Simulation summary

Q: What does r2SCAN+D3(BJ) give for C6N4 (TCNE) (space group P2_1/c, monoclinic) (under an applied pressure of 1.5 GPa)?
A: The volume is 13.6 Å³ per atom.

Q: What does optB88-vdW give for AuI (gold monoiodide) (space group Cmme, orthorhombic)?
A: The volume is 33.3 Å³ per atom.
In the lab, AuI (P42/ncm) shows a volume of 32.48 Å³/atom (diffraction).

Task: estimate the r2SCAN meta-GGA result for CaZn3O4 (space group Amm2).
Answer: volume 13.7 Å³ per atom

Task: estimate the HSE06 hybrid DFT result for InTe (indium(II) telluride) (space group Immm, orthorhombic).
Answer: volume 29.9 Å³ per atom
When InTe (Fm-3m) is measured, the volume is 29.22 Å³/atom (diffraction).

Task: estimate the DFT (PBEsol) result for Ba6Se3TeS2 (space group C2/m, monoclinic).
Answer: volume 35.1 Å³ per atom

Task: estimate the r2SCAN meta-GGA result for Ga5Al3N7Sb (space group P3m1, trigonal).
Answer: volume 13.1 Å³ per atom

Q: What does DFT (PBEsol) give for TiCo2Sn (space group I4/mmm, tetragonal)?
A: The volume is 13.5 Å³ per atom.
Measurements on TiCo2Sn (Fm-3m) find a volume of 13.91 Å³/atom (diffraction).

Task: estimate the PET-OMat-S (machine-learned potential) result for BaSrCdAs2 (space group Cmc2_1, orthorhombic) (-2% equibiaxial strain in (001)).
Answer: volume 30.8 Å³ per atom

Q: What does vdW-DF3-opt1 give for Mg3Pb3Se5Te (space group P3m1, trigonal)?
A: The volume is 32.3 Å³ per atom.

Task: estimate the HSE06 hybrid DFT result for Co9CuPd2 (space group Immm, orthorhombic) (remark: doubtful: the cell isn't fully relaxed).
Answer: volume 12.8 Å³ per atom

Task: estimate the r2SCAN meta-GGA result for Sc3CdGa2 (space group P4/mmm, tetragonal).
Answer: volume 19.6 Å³ per atom

Q: What does MS-PBEl give for Ta (tantalum metal) (space group Im-3m, cubic) (uniaxial [111] strain of +1.2%)?
A: The volume is 17.8 Å³ per atom.
In the lab, unstrained Ta (Im-3m) shows a volume of 18.06 Å³/atom (diffraction).